ordered W0.75Mo0.25S1.75Te0.25 (P3m1, #156) by GFN1-xTB (tight binding) (remark: doubtful: it relaxed to a cell whose proportions differ from the given one's by over 8%) → volume per atom 17.4 Å^3/atom
V3PtB4 (Pmmm, #47) by PBEsol → density of electronic states g(E) within roughly 0.2 eV on either side of the Fermi level 0.801 states/eV per atom
CaLaFe4Ge4 (P4/mmm, #123) by vdW-DF2 → total magnetic moment per atom 0.91 Bohr magnetons per atom
KCoF3 (P4/mmm, #123), -0.75% [001] uniaxial strain by PBEsol → volume per atom 13.0 Å^3/atom; vs experiment: unstrained KCoF3 (Pm-3m): volume = 13.49 Å³/atom (diffraction)
Au6Al (R-3, #148) by r²SCAN → density of electronic states g(E) within roughly 0.2 eV on either side of the Fermi level 0.270 states/eV per atom
Rh2CuAl4 (I4/mmm) by PET-OMat-S (machine-learned potential) → min. optical phonon freq. at Γ (imag. as negative) 97.75 cm^-1
Zr2Sn2S7Se (P3m1) by LDA (VWN) → calculated lowest direct bandgap 1.103 eV
CoNiAl2 (Amm2, #38) by PET-OMat-S (machine-learned potential) → min. optical phonon freq. at Γ (imag. as negative) 85.37 cm^-1
Kr (Im-3m, #229) by rVV10 → volume per atom 42.7 Å^3/atom
Y3Lu3Ta2O14 (C2) by r2SCAN+rVV10 → hole effective mass m_h* harmonically averaged over directions 1.760 mₑ
MnO (Cm, #8), under 6 GPa by r²SCAN → cell parameter a 5.445 Å, b-axis lattice constant 3.366 Å, c-axis length 8.295 Å, ρ_calc 4.806 g/cm^3, average nearest-neighbor distance 1.998 Å, shortest center-to-vertex distance in the O coordination polyhedron 1.994 Å; vs experiment: MnO (cubic, Fm-3m) at ambient pressure: density = 5.37 g/cm³ (298 K)
Zr2TiMoN4 (P2/m, #10), -1.5% (100) biaxial strain by PET-MAD-S 1.6 (machine-learned potential) → volume per atom 10.8 Å^3/atom